LaCuO3 [#221], initialized in the P4/mmm phase
functional: LDA
V/N: 11.0 Å^3/atom
observed: LaCuO3 (P4/mmm): volume = 11.59 Å³/atom (diffraction)

ordered Hf0.25Ti0.75Si [#47], uniaxial strain ∥ [010]: +2%
functional: PBEsol
V/N: 15.0 Å^3/atom

Co5Ru3Si2Ge2 [#25]
functional: PET-OMat-S (machine-learned potential)
V/N: 12.3 Å^3/atom

CaAl2HfO6 [#44], under 9 GPa
functional: PBEsol
V/N: 9.5 Å^3/atom